Computed values

Q: What does PBEsol give for ZrGeO4 (zirconium orthogermanate) in No. 65 (at 1.5 GPa)?
A: The volume per atom is 11.1 A^3/atom.
In the lab, ZrGeO4 (I41/a) at ambient pressure shows a volume of 10.41 Å³/atom (diffraction).

Task: estimate the PBEsol result for rhombohedral lanthanum iron oxide (at 2 GPa).
Answer: magnetic moment 0.00 μB per atom
In the lab, LaFeO3 (orthorhombic perovskite, Pnma) at ambient pressure shows a saturation moment per atom of 0.0088 μB (single crystal, in a saturating field, weak ferromagnetic moment of canted antiferromagnet).

Q: What does PBE give for PrH3O3 in No. 176?
A: The largest on-site spin moment is 1.890 Bohr magnetons.

Task: estimate the optB88-vdW result for WZrS3Te in No. 187 (remark: doubtful: it includes the strain energy of another functional's geometry).
Answer: ΔE_f -0.95 eV per atom

Q: What does PBEsol give for tetragonal Mo5Si3 in I4/mcm?
A: The unit-cell parameter a is 9.612 Å, the cell parameter along the c axis is 4.870 Å, the density is 8.326 g/cm3, the mean nearest-neighbour (NN) spacing is 2.497 Å, the minimum distance from Mo to its nearest neighbors is 2.435 Å and the distance from molybdenum to the furthest atom in its first coordination sphere is 3.223 Å.
In the lab, Mo5Si3 (I4/mcm) shows a = 9.62 Å (tI32) and a density of 8.24 g/cm³ (tetragonal).

Task: estimate the r²SCAN result for CsPtCoF5 in No. 74.
Answer: magnetic moment 0.00 μB per atom

Task: estimate the MACE-MPA-0 (machine-learned potential) result for famatinite Ga0.75Al0.25As (+3% uniaxial strain along [100]).
Answer: lowest zone-center optical phonon frequency (negative if imaginary) 84.65 cm⁻¹

Task: estimate the PBEsol result for CuIn5Se8 in No. 111 (+2% biaxial strain in the (001) plane, other dimensions held) (remark: doubtful: the gap is so narrow that the bands may be crossed or inverted).
Answer: calculated minimum direct band gap 0.112 eV
As measured, CuIn5Se8 (P-42m) has a band gap of 1.32 eV (film).